Calculated properties

RbIO3 (space group Pmn21) by HISS+SOC -> computed smallest direct gap 4.590 eV; vs experiment: RbIO3 (R3m): optical gap 4.0 eV (at an unstated temperature)
Cs2CuAuCl2Br4 (space group I4/mmm) by PBEsol -> formation enthalpy -1.12 eV per atom
(0 1 0) orthorhombic Al5Ru6Ti surface (space group No. 65), thickness t = 12.7 Å by r2SCAN -> surface energy 2.42 J/m^2
monoclinic Fe4InZr3 (space group No. 12) by PBEsol -> volume 15.0 A^3/atom
orthorhombic Br2Cl2Re (space group No. 71) by rVV10 -> computed width of the largest electronic gap close to EF 0.537 eV, computed highest occupied to lowest unoccupied eigenvalue gap 0.537 eV
majindeite (Mg2Mo3O8), Ge incorporated on the O sublattice (Ge_{O}) (next to 2 Mg and 2 Mo), 1 in every 16 substituted by PBEsol (remark: doubtful: the cell's symmetry or starting geometry may have kept it from a lower structure) -> a-axis lattice constant 5.734 Å, c-axis length 10.48 Å, average distance from the dopant site to its 4 nearest neighbors 2.051 Å, change in average atomic volume 1.305 %
CuGaSTe (space group Cc) by HSE06 -> volume 22.8 A^3/atom
β-Nb2C (space group P-31m), W substituting for Nb, 1 in 18 by mBEEF (remark: doubtful: it includes the strain energy of another functional's geometry) -> substitutional energy 0.56 eV
rhombohedral As3Ga4InN2 (space group No. 160) by HSEsol -> computed energy gap 0.00 eV
Ta3NbMn2 (space group P4/mmm), (110) surface, 8.7 Å film by r2SCAN -> work function φ 4.56 eV
(1 1 0) tetragonal CoFe3Pt4 surface (space group No. 123), thickness t = 3.8 Å by PBEsol -> surface energy 2.47 J/m^2
tetragonal ordered Rb0.5Li0.5Br (space group No. 129) by HISS -> computed smallest direct gap 5.905 eV, directionally averaged hole effective mass (harmonic mean) 0.788 m_e
orthorhombic Mo6Nb5Ti (space group No. 71), neutral Nb antisite on the Mo site (Nb_{Mo}) (next to 6 Nb and 2 Ti), cell size N_atoms = 24 by PBEsol -> DOS near EF (about ±0.4 eV) 0.887 states/eV per atom
wolframite InNbO4, Mo incorporated on the Nb sublattice (Mo_{Nb}), 1 in every 4 substituted by HSE06 -> computed width of the largest electronic gap close to EF 2.283 eV, computed highest occupied to lowest unoccupied eigenvalue gap 1.773 eV, total spin magnetic moment of the cell 1 μ_B, maximum local spin moment 0.820 μ_B
Ti2TaW2Mo4 (space group C2/m) by EAM (force field) (remark: without LO-TO splitting) -> highest-frequency Γ mode without LO–TO splitting 274 cm⁻¹
(0 1 0) orthorhombic Al5Cu2Ir2Ni surface (space group No. 38), thickness t = 4.2 Å by HISS (remark: doubtful: it includes the strain energy of another functional's geometry) -> surface energy 1.73 J/m^2
orthorhombic Ga4Pt3Y2Zn (space group No. 21), Cu incorporated on the Pt sublattice (Cu_{Pt}) (4-fold site), 1 in every 9 substituted by optB88-vdW (remark: doubtful: it includes the strain energy of another functional's geometry) -> substitutional energy 1.27 eV
BaSr, (10-10) film, about 11 Å thick, with Eu for the outermost Ba by HSEsol -> computed energy gap 0.00 eV
(1 0 1) tetragonal La2O5Te2Zr2 surface (space group No. 139), thickness t = 4.1 Å by HISS -> computed energy gap 1.63 eV
trigonal LaNO2Sc2 (space group No. 164), neutral La vacancy (V_{La}), 54-atom cell, chemical potentials of the pure elements by MACE-MPA-0 (machine-learned potential) -> energy of formation 0.51 eV
Sc6IrRh3Sn2 (space group I4mm) by r2SCAN -> computed energy gap 0.00 eV
(0 1 0) orthorhombic AuCs2O4Pd surface (space group No. 38), thickness t = 13.0 Å by BLYP (remark: doubtful: it includes the strain energy of another functional's geometry) -> surface energy 0.16 J/m^2
orthorhombic Ag4AlBa2Ga3 (space group No. 21), neutral Ag vacancy (V_{Ag}) (site 1 of 3), 30-atom cell, chemical potentials of the pure elements by HSE06 (remark: doubtful: it includes the strain energy of another functional's geometry) -> energy of formation 0.71 eV
orthorhombic CaClCs2I3 (space group No. 71) by HSEsol -> computed smallest direct gap 4.952 eV
(0 1 0) orthorhombic CoPt5 surface (space group No. 65), thickness t = 5.8 Å by HSE06 -> total magnetic moment per atom 0.55 μ_B/atom
hexagonal Cu2Mg (space group No. 194), neutral Cu vacancy (V_{Cu}) (site 1 of 2), copper-rich, 36 atoms/cell by r2SCAN-L (remark: doubtful: it includes the strain energy of another functional's geometry) -> energy of formation 0.84 eV
trigonal C2Mo2NbTa (space group No. 156) by r2SCAN -> a-axis lattice constant 3.099 Å, c-axis length 9.514 Å
Mg6ZnIn2 (space group P-62m), (10-10) surface, 14.0 Å film by r2SCAN+rVV10 -> DOS near EF (about ±0.2 eV) 0.401 states/eV per atom
BaLaCuSe3 (space group Pnma) by HSE06 -> computed width of the largest electronic gap close to EF 1.982 eV, computed highest occupied to lowest unoccupied eigenvalue gap 1.982 eV
tetragonal CdHg6MgS8 (space group No. 111), Br incorporated on the S sublattice (Br_{S}) (next to 1 Cd and 3 Hg), 1 in every 16 substituted by PET-MAD-S 1.6 (machine-learned potential) -> substitutional energy -0.49 eV
(1 0 0) monoclinic Al2AsIn3Sb4 surface (space group No. 5), thickness t = 19.8 Å by mBEEF -> electron affinity χ 4.08 eV
monoclinic Li2PbS2Se2Sn (space group No. 3) by PET-OMat-S (machine-learned potential) (remark: doubtful: it relaxed to a cell whose proportions differ from the given one's by over 8%) -> formation enthalpy -0.78 eV per atom